Simulation summary

| formula | space group | case | theory | remark | conduction band minimum below the vacuum level [eV] | expt. |
|---|---|---|---|---|---|---|
| HgMg3S3Se | P3m1 | (11-20) surface, 6.2 Å film | WC | - | 3.4 | - |
| 4H-CSi | - | (10-10) surface, 10.7-Å-thick slab passivated with hydrogen | HSE03 | - | 2.2 | - |
| rutile-type O2Si | - | (001) surface, 8.1 Å thick film | DFT (r2SCAN) | - | 3.7 | O2Si (phase not stated): electron affinity = 0.9 eV |
| MgTe | - | (110) film, about 12 Å thick, with Se for the outermost Te | DFT (PBEsol) | - | 4.0 | - |
| GeSe6Sn2 | - | two-dimensional crystal | DFT (r2SCAN) | - | 5.5 | - |
| MoSSe | P-3m1 | sheet, 4 layers | PBE+D3(BJ) | - | 4.6 | - |
| rock-salt PbSe | - | (110) surface, 11.0 Å thick film | RPBE | - | 4.1 | PbSe (Fm-3m): electron affinity = 4.2 eV |
| ordered Ge0.5Si0.5O2 | Cmmm | (010) surface, 6.2 Å thick film | PBE+D3 | - | 5.6 | - |
| Mg3STe2 | P-3m1 | (11-20) surface, 10.0 Å thick film | r2SCAN+D3(BJ) | - | 3.8 | - |
| ordered PbTe0.75Se0.25 | - | two-dimensional crystal | rev-vdW-DF2 | doubtful | 3.3 | - |
| ordered AlP0.2As0.8 | Imm2 | (100) surface, 8.0 Å thick film | DFT (PBEsol) | - | 4.3 | - |
| SSeW | Cm | two-dimensional crystal, 2 ML | r2SCAN+D3(BJ) | doubtful | 3.7 | - |
| HfO4Sn | Cmmm | (100) surface, 13.6 Å thick film | DFT (LDA) | - | 6.4 | - |
| YPb2VO6 | Amm2 | (010) surface, 12.4 Å film | DFT (PBEsol) | - | 4.2 | - |
| InGa3AlP5 | R3m | (11-20) surface, 5.9 Å film | DFT (PBEsol) | - | 5.0 | - |
| AlGaS3 | C2/m | (001) surface, 20.6 Å thick film | DFT (PBE) | - | 5.2 | - |
| rock-salt ClLi | - | (110) surface, 5.4 Å thick film | HSE06@PBE | - | 1.5 | - |
| zinc-blende GaN | - | (110) surface, 9.6 Å thick film | DFT (PBE) | - | 4.3 | GaN (P63mc): electron affinity = 4.1 eV (n-type) |
| ClHfN | Pmmn | two-dimensional crystal, 2 ML | optB88-vdW | - | 4.3 | - |
| CuPt-ordered GaAlAs2 | R3m | (11-20) surface, 8.0 Å film | DFT (PBEsol) | - | 4.2 | - |
| rhombohedral GeSe | R3m | two-dimensional crystal, 2 ML | rev-vdW-DF2 | doubtful | 3.7 | GeSe (Pnma): electron affinity = 4.27 eV (ionisation energy less the band gap) |
| rhombohedral AlBiO3 | - | (11-20) surface, 10.7 Å thick film | DFT (PBEsol) | - | 3.8 | - |
| 3C-AlN | - | (110) surface, 7.8 Å thick film | HSE06@PBE | - | 2.9 | AlN (wurtzite, P63mc): electron affinity = 1.9 eV (298 K) |
| I2Pb | - | two-dimensional crystal | DFT (r2SCAN) | - | 3.6 | - |
| H4Li2Pd | I4/mmm | (101) surface, 11.0 Å thick film | DFT (LDA) | - | 4.1 | - |
| Cd2HgS2Se | P3m1 | (11-20) surface, 4.2 Å thick film | PBE+D3 | - | 3.9 | - |
| BCsSe3 | P21/c | (001) surface, 12.2 Å thick film | DFT (PBE) | - | 2.9 | - |
| HgPbSe2 | R3m | two-dimensional crystal, 3 ML | DFT (LDA) | doubtful | 4.9 | - |
| KYS2 | R-3m | (11-20) surface, 8.1 Å film | HSE06@PBE | - | 1.7 | - |
| fluorite F2Sr | - | (110) surface, 12.0 Å thick film | HSE06@PBE | - | 0.7 | - |
| Ge5Si | I-4m2 | (100) surface, 4.0-Å-thick slab passivated with hydrogen | DFT (PBE) | - | 2.9 | - |
| AlInMgO4 | R3m | (11-20) surface, 8.2 Å thick film | DFT (PBE) | - | 3.7 | - |